Calculated properties

With optB86b-vdW, we obtain for rhombohedral Cu3RuS8 [R-3] a volumetric mass density of 4.81 g/cm3, an energy above the convex hull of competing phases of -9 meV per atom and a density of states at the Fermi energy of 0.32 per eV per atom. With r2SCANh, we obtain for tetragonal Ba8Se5S2 [I4/mmm] a calculated energy band gap of 0.2 eV. Calculations on orthorhombic LiNiMo2N4 [Pbcm] with PBEsol yield a total magnetic moment per atom of 0.0 μB per atom. Calculations on cubic Sc2V2O7 [Fd-3m] with r2SCAN yield a K_0 of 223 GPa. Calculations on tetragonal Nb3Cr2In [P42/mmc] with r2SCAN yield a volumetric mass density of 7.91 g/cm3, an energy above the convex hull of competing phases of 175 meV per atom, an atomisation energy per atom of 4.66 eV atom⁻¹ and a density of states at the Fermi energy of 0.56 per eV per atom. Calculations on rhombohedral AcCoNi2 [R-3m] with PBEsol yield a total magnetic moment per atom of 0.4 μB per atom. With r2SCAN, we obtain for Rb4Ba6Ni5Ir5O30 [P-3m1] a volumetric mass density of 7.11 g/cm3, an energy above the convex hull of competing phases of 24 meV per atom and an atomisation energy per atom of 4.80 eV atom⁻¹. With r2SCAN+rVV10, we obtain for monoclinic TiCoNi2Sb4 [P2/m] a calculated energy band gap of 0.0 eV. Calculations on triclinic BaFeTaO5 [P-1] with r2SCAN+U yield a largest atomic magnetic moment of 3.92 μB, a spontaneous magnetization of 0.00 T and an E(lowest non-FM order) − E(FM) of -7.3 meV per magnetic atom. Calculations on orthorhombic WFeSi [Pnma] (no spin) with r2SCAN yield a formation energy per atom of -0.2 eV atom⁻¹. With r2SCAN+U+V, we obtain for Cs2MnCl6 [Fm-3m] (element: Mn) an average U value from linear response theory with r²SCAN of 5.61 eV and an average metal–ligand intersite Hubbard V from linear response (r2SCAN) of 0.11 eV. Experimentally, Ge0.25Sn0.75S (Pnma) has a band gap of 1.27 eV (nanostructure, diffuse reflectance). Calculations on Sn3GeS4 [R3] with r2SCAN+rVV10 yield a calculated energy band gap of 1.8 eV. With r2SCAN, we obtain for Ca2TaTe4 [Immm] a largest atomic magnetic moment of 0.58 μB, a spontaneous magnetization of 0.00 T and an E(lowest non-FM order) − E(FM) of -14 meV per magnetic atom. Calculations on tetragonal FePO4 [I-4] (reaction: cathode_Li) with the RPA on a reaction (on r2SCAN's orbitals, with some energies from r2SCAN+U) (remark: from its rivals) yield a V_avg (RPA, vs. Li, lower cutoff 1.5 V) of 2.81 V. Calculations on rhombohedral V4MnNiIrSn [R-3m] with r2SCAN (remark: the magnetic order is undecided) yield a total magnetic moment per atom of 0.0 μB per atom. With r2SCAN, we obtain for rhombohedral BeMoN2 [R3m] a formation energy per atom of -0.9 eV atom⁻¹.